First-principles data

* ZrPt2Se4Te2 in Cm: rev-vdW-DF2 mean atomic volume 24 Å3/atom
* Ag4Pb in C2/m: DFT-PBEsol (remark: doubtful: the cells may differ in a second way, such as a distortion that only some of them made, so their differences needn't come from the stated change) mean atomic volume 19 Å3/atom
* Ru2AgCu5 in P3m1, uniaxial strain ε = +3% along [0001]: MS-B86bl mean atomic volume 13 Å3/atom
* ordered Sn0.1875Ge0.75Si0.0625 in R3m, -1.6% equibiaxial strain in (0001): DFT-HSE06 mean atomic volume 24 Å3/atom
* Pb2Ge3C in Cm, at p = 8 GPa: DFT-PBEsol mean atomic volume 21 Å3/atom
* Sr2CuSb in Fm-3m: DFT-r2SCAN mean atomic volume 30 Å3/atom
* Na2TlNbO4 in I-42m, +1% equibiaxial strain in (110): DFT (LDA) mean atomic volume 16 Å3/atom
* Y2InC in P6_3/mmc: SevenNet-l3i5 (machine-learned potential) mean atomic volume 23 Å3/atom
* W3GaC2 in P6_3/mmc, at p = 16 GPa: CHGNet 0.3.0 (machine-learned potential) mean atomic volume 12 Å3/atom
* double perovskite Ba2CdWO6: DFT-PBEsol mean atomic volume 14 Å3/atom
* Ta7Mo in R-3m: PET-OMat-S (machine-learned potential) mean atomic volume 18 Å3/atom
* W2TiTe6 in P-6m2: r2SCAN+rVV10 mean atomic volume 27 Å3/atom
* ZrVCu2Ga4 in P4mm, uniaxial strain ε = +1.5% along [100]: DFT-r2SCAN mean atomic volume 15 Å3/atom
* MgHg2SSe2 in P3m1: PET-OMat-S (machine-learned potential) mean atomic volume 22 Å3/atom
* ordered ZnS0.5Te0.5 in I-42d: Stillinger-Weber (force field) mean atomic volume 24 Å3/atom
* W2Ru5Ni in Amm2: r2SCAN+rVV10 mean atomic volume 14 Å3/atom
* C3H7NO2 in P-1: r2SCAN+D3(BJ)-ATM mean atomic volume 9 Å3/atom [measured: volume 9.91 Å³/atom (diffraction)]
* MgAu5Ag2 in I4/mmm: EAM (force field) mean atomic volume 17 Å3/atom
* B4NP2As in Pmm2: r2SCAN0 mean atomic volume 10 Å3/atom
* InSiO3 in P-31m: DFT-PBEsol mean atomic volume 14 Å3/atom
* L12 TiAl3 in Pm-3m, -1% uniaxial strain along [110]: DFT-PBEsol mean atomic volume 15 Å3/atom
* wurtzite ZnPo, +1% equibiaxial strain in (0001): PET-MAD-S 1.6 (machine-learned potential) mean atomic volume 32 Å3/atom [measured: unstrained ZnPo (F-43m): volume 31.39 Å³/atom (diffraction)]
* bismuthinite (Bi2S3) in Pnma, +1.5% biaxial strain in the (100) plane: rev-vdW-DF2 mean atomic volume 25 Å3/atom [measured: unstrained Bi2S3 (Pnma): volume 25.11 Å³/atom (diffraction)]
* CoGe in P6_3/mmc: DFT-r2SCAN mean atomic volume 13 Å3/atom
* rutile NiF2 in P4_2/mnm: DFT-PBEsol mean atomic volume 11 Å3/atom [measured: volume 11.11 Å³/atom (diffraction)]
* Nb3Mo7 in C2/m: DFT-r2SCAN mean atomic volume 16 Å3/atom
* WRu2Zn in Fm-3m: MACE-MPA-0 (machine-learned potential) mean atomic volume 14 Å3/atom
* Zr3Ga3Al2 in Pmmm: DFT-PBEsol mean atomic volume 18 Å3/atom
* In5BAlP7 in R3m: DFT-r2SCAN mean atomic volume 23 Å3/atom
* U2Pt2In in P4/mbm: MACE-MPA-0 (machine-learned potential) (remark: not the ground state) mean atomic volume 22 Å3/atom
* ordered NiBr0.5Cl1.5 in P1, P1 ordering, 36% unlike pairs: r2SCAN+rVV10 mean atomic volume 21 Å3/atom
* C6H2Br2N2O in P2_12_12_1, at p = 3 GPa: r2SCAN+D3(BJ) mean atomic volume 12 Å3/atom [measured: C6H2Br2N2O (P212121) at ambient pressure: volume 13.87 Å³/atom (200 K, diffraction)]